Computed values

O'3-NiNaO2, biaxially strained by +1.5% in the (001) plane, cell otherwise fixed; r²SCAN+rVV10; largest local magnetic moment (spin contribution) 0.863 μ_B; vs measured: unstrained NiNaO2 (monoclinic Jahn-Teller distorted layered structure, C2/m): ordered moment 1 μB (powder, for Ni, neutron diffraction)
YAgO3 [R-3c]; WC; formation energy -1.7 eV atom⁻¹
In7P3AsSb3 [Imm2]; DFT-PBEsol; electronic density of states near the Fermi level (within about 0.4 eV) 0.494 states/eV per atom
GaTlSTe [P3m1, no. 156], biaxially strained by +3% in the (0001) plane, cell otherwise fixed; DFT (LDA); electronic density of states near the Fermi level (within about 0.2 eV) 0.085 states/eV per atom
nickel palladium tin antimonide Ni6Pd2Sn3Sb [Pmm2, no. 25], -0.5% [001] uniaxial strain; DFT-HSE06; electronic density of states near the Fermi level (within about 0.4 eV) 0.430 states/eV per atom; strain energy 0.110 meV per atom; tension-positive uniaxial stress -0.608 GPa
calcium copper zinc selenide CaCuZn2Se4 [I-42m, no. 121]; DFT-PBEsol; electronic density of states near the Fermi level (within about 0.2 eV) 0.934 states/eV per atom
SrCoNiP2 [C2]; DFT-PBEsol; V/N 16 Å3/atom
GaSc2B2P4N [Imm2]; PET-MAD-S 1.6 (machine-learned potential); lowest zone-centre optic mode frequency (negative when imaginary) 62.33 cm-1
Y-Cu-Al compound YCu4Al2 [I4/mmm, no. 139], (001) in-plane biaxial strain of -3.6%; GAM; electronic density of states near the Fermi level (within about 0.2 eV) 0.364 states/eV per atom; strain energy 37.20 meV per atom; mean in-plane normal stress in the tension-positive convention -11.25 GPa
PtVS2Te2 [P2/m, no. 10], with the lattice vectors of NbPtS2Te2; rev-vdW-DF2; electronic density of states near the Fermi level (within about 0.2 eV) 0.642 states/eV per atom; spin polarization near the Fermi level 42.82 %; largest local magnetic moment (spin contribution) 1.303 μ_B
ZrCdSi2O7 [C2, no. 5], -4.5% [100] uniaxial strain; evGW@r²SCAN; calculated band gap 6.9 eV
Mn2VS4 [C2/m]; DFT-r2SCAN; electronic density of states near the Fermi level (within about 0.2 eV) 0.386 states/eV per atom; spin polarization near the Fermi level 99.97 %; largest local magnetic moment (spin contribution) 4.161 μ_B